Computed values

Compound & Space group & System & Functional & Remark & Result & experiment \\
\hline
tetragonal BaSrPb2O6 & P4/mmm & - & RPBE & doubtful: it includes the strain energy of another functional's geometry & energy of formation -1.43 eV/atom & - \\
LaLuGeI2 & - & freestanding sheet & MS2 & - & calculated band gap 0.29 eV & - \\
monoclinic Ni3PtSi4 & Pm & uniaxially strained by -1.2% along [001] & r2SCAN & - & volume 12.7 Å³/atom & - \\
monoclinic TaNbO5 & C2/m & - & r2SCAN & - & volume 13.8 Å³/atom & - \\
zinc blende InBi & - & biaxially strained by +1% in the (110) plane & PBEsol & - & mean in-plane stress, positive in tension 0.540 GPa & - \\
monoclinic LaTaO4 & P21/c & +0.5% uniaxial strain along [010] & LDA & - & volume 13.1 Å³/atom & unstrained LaTaO4 (P21/c): volume 13.63 Å³/atom (diffraction) \\
monoclinic ReWS4 & Pm & uniaxially strained by +3% along [100] & PBE+D3(BJ) & - & longest distance from Re to its first shell of neighbours 2.410 Å; mean transverse strain -0.747 % & - \\
monoclinic Mo4Re & C2/m & biaxially strained by +1% in the (001) plane, cell otherwise fixed & PET-OMat-S (machine-learned potential) & - & energy relative to the unstrained cell 5.632 meV/atom; mean in-plane stress, positive in tension 5.624 GPa & - \\
tetragonal Ca5Co2Cd & I4/mcm & - & PBE & - & lattice constant a 7.746 Å; lattice constant c 14.99 Å & - \\
tetragonal BaPbZr2O6 & P4/mmm & uniaxially strained by +1.6% along [001] & PET-OMAD-S (machine-learned potential) & - & volume 14.5 Å³/atom & - \\
Ca4FeWO8 & Cmmm & - & PBE+U & - & lattice constant a 5.603 Å; lattice constant b 11.97 Å; lattice constant c 5.636 Å & - \\
tetragonal Ba2InNbO6 & P4/mmm & - & PBEsol & - & volume 14.2 Å³/atom & - \\
rhombohedral ordered In1.5Al0.5O3 & R32 & - & PBEsol & - & calculated band gap 1.73 eV & - \\
rhombohedral ordered Zr0.8Hf0.2O2 & R-3m & under 12 GPa pressure & PBEsol & - & change in volume -4.184 % & - \\
Ag10Cu2Sn3Sb & Pm & +1.6% uniaxial strain along [010] & MACE-MPA-0 (machine-learned potential) & - & volume 18.8 Å³/atom & - \\
AlB2-type TiB2 & P6/mmm & - & PBE & - & volume 8.6 Å³/atom & volume 8.59 Å³/atom (diffraction) \\